Simulation summary

DFT (PBEsol) predicts that GaAs [P63/mmc] has a volume per atom of 18.8 A^3/atom. Measurements on GaAs (F-43m) find a volume of 22.59 Å³/atom (diffraction).
r2SCAN meta-GGA gives NaLaHfSnO6 [R3] a volume per atom of 13.1 A^3/atom.
v2-sregTM gives hexagonal PbHgSeTe [P-6m2, No. 187] an average DOS within approximately ±0.2 eV of the Fermi level of 0.120 states/eV per atom.
GFN1-xTB (tight binding) predicts that Al5P2As2Bi [R3m] (-1.5% biaxial strain in the (0001) plane, other dimensions held) has a strain energy of 4.705 meV per atom and an average in-plane stress (σxx + σyy)/2 (tensile > 0) of -2.131 GPa.
DFT (PBEsol) gives tetragonal barium plumbate [I4/mcm, No. 140] (+2% biaxial strain in (100), no Poisson relaxation) a strain energy of 9.813 meV per atom and an average in-plane stress (σxx + σyy)/2 (tensile > 0) of 4.768 GPa.
HISS gives trigonal ScSnIO6 [P312, No. 149] (+2.4% biaxial strain in (0001), no Poisson relaxation) a computed Eg of 2.86 eV.
DFT (PBEsol) gives A15 Ta3Au (biaxial ε∥ = +0.5%, (001) plane) a volume per atom of 17.5 A^3/atom. As measured, unstrained Ta3Au (Pm-3n) has a volume of 17.78 Å³/atom (diffraction).
GW (G₀W₀@r2SCAN) gives trigonal YInW2O8 [P-3m1, No. 164] a computed Eg of 6.90 eV.
revTPSS predicts that tetragonal RuRh [P4/nmm, No. 129] has a volume per atom of 13.6 A^3/atom.
DFT (PBEsol) gives FeB2 [Pnma] (at 15 GPa) a lowest Γ-point phonon frequency excluding acoustic modes (imaginary reported as negative) of 272.1 1/cm, a direction-averaged lattice contribution to the thermal conductivity at 300 K of 69.69 W/mK and an isotopically pure lattice thermal conductivity κ_pure at 300 K, averaged over x, y and z of 72.86 W/mK.
DFT-LDA gives tetragonal GaBP2 [P-4m2, No. 115] a ΔHf of -0.19 eV per atom.
r2SCAN+rVV10 gives trigonal GeBi4Te7 [P-3m1, No. 164] ([1-100]–[0001] shear strain: +1.5%) an average nearest-neighbor distance ⟨dNN⟩ of 3.052 Å, a min. Te–1NN distance of 2.996 Å and a longest Te bond length in the first coordination shell of 3.267 Å.
r2SCAN+D3(BJ) gives monoclinic Pt3TeS5 [Cm, No. 8] a min. Pt–1NN distance of 2.363 Å and a longest Pt bond length in the first coordination shell of 2.636 Å.
rigid-ion Morse (force field) gives orthorhombic MgZnO2 [Pmn21, No. 31] (+1.6% biaxial strain in (001), no Poisson relaxation) a strain energy of 5.548 meV per atom and an average in-plane stress (σxx + σyy)/2 (tensile > 0) of 4.326 GPa.
rVV10 predicts that trigonal HfZr2S3Se3 [P3m1, No. 156] has a hole effective mass (harmonic mean over directions) of 0.357 m_e, a GH of 23.50 GPa, a Young's modulus (Voigt–Reuss–Hill average) of 58.32 GPa, a c11 of 120.7 GPa and a c12 of 26.39 GPa.
HSE06 hybrid DFT predicts that L12 TaRh3 (+2.4% uniaxial deformation along [001]) has an average DOS within approximately ±0.2 eV of the Fermi level of 0.342 states/eV per atom, an average Fermi velocity of 6.895 10⁵ m/s, a strain energy of 8.888 meV per atom and a stress along the uniaxial loading direction (positive for tension) of 8.358 GPa.
B3LYP gives tetragonal Al5P2As2Sb [I-4m2, No. 119] a computed minimum vertical band gap of 2.301 eV.
r2SCAN meta-GGA predicts that hexagonal Rb2AuCuTe2 [P-6m2, No. 187] has a volume per atom of 32.7 A^3/atom.
HSE06 hybrid DFT gives AlInGa4P4Sb2 [C2] a ρ_calc of 4.566 g/cm³, an average nearest-neighbor distance ⟨dNN⟩ of 2.449 Å, a cell parameter a of 5.751 Å, a unit-cell parameter b of 17.33 Å, a c-axis lattice parameter of 5.750 Å and a conventional unit-cell parameter β of 90.21 °.
PET-OMat-S (machine-learned potential) predicts that MnPbO3 [R-3] has a lowest Γ-point phonon frequency excluding acoustic modes (imaginary reported as negative) of 81.33 1/cm.
MACE-MPA-0 (machine-learned potential) gives NaBaLaCl6 [P3] a ΔHf of -2.46 eV per atom.
DFT (PBEsol) predicts that Tl2SeI4 [I4/mmm] has an electron effective mass of 0.39 m_e.
r2SCAN+D4 gives AgZn2GaSe4 [I-42m] (-2.4% uniaxial strain along [110]) a volume per atom of 23.3 A^3/atom.
DFT (PBEsol) gives rhombohedral BaGeF6 (barium hexafluorogermanate) [R-3, No. 148] (remark: without LO-TO splitting) a highest Γ-point phonon frequency of 595 1/cm.